{"compound": "Rb₂NaAgTiS₄", "space_group": "C222", "method": "LDA", "cell volume per atom [Å3/atom]": 25.8}
{"compound": "BaAg₂O₂", "space_group": "I4₁/amd", "method": "PBEsol+U", "cell volume per atom [Å3/atom]": 18.0}
{"compound": "Zr2TaNbO8F2", "space_group": "P2", "method": "PBEsol", "cell volume per atom [Å3/atom]": 13.2}
{"compound": "WCu₂Ag", "space_group": "P4/mmm", "method": "AM05", "cell volume per atom [Å3/atom]": 13.7}
{"compound": "Sn₆SiO₈", "space_group": "F4̄3m", "experiment": "Sn6SiO8 (P63mc): volume 18.77 Å³/atom (diffraction)", "method": "MACE-MPA-0 (machine-learned potential)", "cell volume per atom [Å3/atom]": 19.0}
{"compound": "ZnCdSSe", "space_group": "Cm", "method": "r2SCAN", "cell volume per atom [Å3/atom]": 24.0}
{"compound": "Nb₃Au₂", "space_group": "I4/mmm", "experiment": "volume 17.34 Å³/atom (diffraction)", "method": "r2SCAN-L", "cell volume per atom [Å3/atom]": 17.9}
{"compound": "Ba₃Cu₂O₅", "space_group": "Immm", "method": "CHGNet 0.3.0 (machine-learned potential)", "cell volume per atom [Å3/atom]": 16.8}
{"compound": "CdSnZn₂Te₄", "space_group": "I4̄", "method": "LDA", "cell volume per atom [Å3/atom]": 31.7}
{"compound": "Hf₃Zn", "space_group": "P4/mmm", "method": "HSE06", "cell volume per atom [Å3/atom]": 20.6}
{"compound": "ordered Ga₀.₂₅Al₀.₇₅N", "space_group": "P4̄3m", "system": "biaxially strained by -1.5% in the (111) plane", "method": "PET-OMAD-S+D3(BJ) (machine-learned potential)", "cell volume per atom [Å3/atom]": 10.3}
{"compound": "In5As4Sb", "space_group": "I-4m2", "system": "+0.8% uniaxial strain along [001]", "method": "PBEsol", "cell volume per atom [Å3/atom]": 29.5}